| Crystal | Symmetry | Case | Method | Result | experiment |
|---|---|---|---|---|---|
| γ′-Ni3Al | Pm-3m | - | r²SCAN | rms group velocity of electrons at the Fermi energy 4.17 10⁵ m/s; squared plasma energy (ħω_p)² of the majority spin channel less that of the minority channel 0.8 eV² | - |
| InTe (indium monotelluride) | R3m | - | HSE06 | formation energy per atom -0.5 eV atom⁻¹ | InTe (I4/mcm): formation enthalpy = -17.2 kcal/mol (298 K) |
| Th2Pb | I4/mcm | - | isotropic Eliashberg theory in PBEsol, with spin-orbit coupling | isotropic Migdal–Eliashberg critical temperature including the spin-orbit interaction 0.0 K | - |
| Cs3VO4 (cesium orthovanadate) | Imm2 | - | r2SCAN+rVV10 | cell volume per atom 23 Å³ per atom | - |
| Cs4ZrTe3Se | Pnma | - | r²SCAN | cell volume per atom 50 Å³ per atom | - |
| γ-palladium dichloride | P21/c | - | HSE06+D3 | cell volume per atom 22 Å³ per atom | PdCl2 (Pnnm): volume = 23.33 Å³/atom (diffraction) |
| La7Th8Al5 | P4/m | - | r²SCAN | formation energy per atom -0.1 eV atom⁻¹ | - |
| ordered Mg0.5Zn0.5Ga2N2 | P-3m1 | - | HSE06 | formation energy per atom -0.3 eV atom⁻¹ | - |
| YIr4Cd | F-43m | - | PBE | magnetization M 0.0 Bohr magnetons per atom | - |
| Ba2Pd4Sb2Se | P-3m1 | - | r²SCAN | magnetization M 0.0 Bohr magnetons per atom | - |
| InGa3Se6 | P1 | - | r2SCAN, of the electrons alone, at long wavelengths | RI 2.583; optical anisotropy Δn 0.090 | - |
| CuBe2BS4 | Pc | temperature: 300, bands: hse06, carriers: holes, doping: 19 | perturbation theory (r2SCAN) | high-frequency dielectric constant used as input to AMSET 6.1 | - |
| LiAgTe | P4/nmm | - | PBEsol, quasi-harmonic to first order | α_L (directional mean, 300 K, PBEsol) 33.9 ×10⁻⁶ K⁻¹; Grüneisen γ (PBEsol, 300 K) 1.98; α_V B_T (300 K, PBEsol) 3.71 MPa/K | - |
| cubic BaSnO3 | Pm-3m | - | r²SCAN | modulus of elasticity in shear 103 GPa; modulus of elasticity 253 GPa | shear modulus = 99.9 GPa (polycrystal, 95% dense, ultrasonic pulse-echo), Young's modulus = 244 GPa (powder, ultrasonic pulse-echo) |
| Na2SiH6 | P-3m1 | - | HSE06 | computed band gap 1.9 eV | - |
| Pb2Al2Te5 | P-3m1 | - | rVV10 | crystallographic density D_x 5.77 g cm⁻³ | - |
| MoSi | Pm-3m | - | r²SCAN | smallest principal value of ħω_p 7.97 eV; solar absorptance of a flat surface 21 %; plasmonic quality factor −ε_1/ε_2 at 633 nm 1.84; reflectivity R(λ = 633 nm) 83 %; ΔR between polarizations at 633 nm 0 points; second-highest principal plasma energy divided by the highest 1 | - |
| SnNbO3F | Pna21 | - | r2SCAN+rVV10 | cell volume per atom 14 Å³ per atom | - |
| LiBa4Ta3O12 | R3m | - | PBEsol | magnetization M 0.0 Bohr magnetons per atom | - |
| CaGa2Ge2O8 | P21/c | - | r²SCAN | electron DOS mass 0.41 mₑ; m*_e along the lightest axis 0.41 mₑ; electron effective mass in the heaviest direction 0.42 mₑ; vertical energy gap from the conduction band edge to the next band up 2.12 eV; hole DOS mass 5.66 mₑ; smallest principal effective mass of holes 3.49 mₑ | - |
| Na2CdSnSe4 | P2/m | - | PET-OMAD | isochoric thermal pressure coefficient γ_V (ML potential, 300 K) 2.50 MPa/K | - |
| RuOsB4 | Pmm2 | - | r²SCAN | cell volume per atom 9 Å³ per atom | - |
| Sr2Pd2Cd | Immm | - | linear response in PBEsol | EPC constant λ 0.20 | - |
| Ti7Rh9 | Cmm2 | - | r²SCAN | crystallographic density D_x 8.95 g cm⁻³; crystal binding energy relative to isolated atoms 5.87 eV atom⁻¹; Fermi-level density of states 0.77 per eV per atom | - |
| ZrTaTc2 | Fm-3m | - | anisotropic Eliashberg theory in PBEsol | T_c (aniso. Eliashberg) 1.2 K | - |
| CaCO3 (calcium carbonate) | R32 | - | r²SCAN | incompressibility 82 GPa; modulus of elasticity in shear 22 GPa; modulus of elasticity 62 GPa | CaCO3 (R-3c): bulk modulus = 67 GPa (powder, synchrotron X-ray diffraction to 1.75 GPa), Young's modulus = 88.3 GPa (polycrystal, 298 K, pressed powder compact, extrapolated to zero porosity, four-point beam flexure); CaCO3 (calcite, R-3c): shear modulus = 32 GPa (isotropic polycrystal average) |
| VOF (vanadium(III) oxyfluoride) | Pmn21 | - | r2SCAN+U | formation energy per atom -2.8 eV atom⁻¹ | - |
| Tl2GeF6 (thallium hexafluorogermanate) | Fm-3m | - | HSE06 | computed band gap 6.0 eV | - |
| TiPN3 | Pmc21 | - | r²SCAN | frequency shift per unit pressure of the highest Gamma-point phonon 5.21 cm⁻¹ per GPa; −∂ln ω/∂ln V of the highest-frequency phonon at Γ 0.21; pressure slope dν/dP of the highest-wavenumber Raman band 5.21 cm⁻¹ per GPa; B (hydrostatic compression) 47 GPa; maximum zone-center phonon frequency without the nonanalytic correction 1186 cm⁻¹ | - |
| MgZrTa2O8 | C2/c | - | PBEsol | crystallographic density D_x 7.34 g cm⁻³ | - |
| SbPo | Fm-3m | - | r2SCAN+rVV10 | crystallographic density D_x 8.31 g cm⁻³; energy above the convex hull of competing phases 87 meV per atom; crystal binding energy relative to isolated atoms 2.56 eV atom⁻¹; Fermi-level density of states 0.54 per eV per atom | - |
| Na3PO4 (tribasic sodium phosphate) | P21/m | - | r²SCAN | cell volume per atom 13 Å³ per atom | - |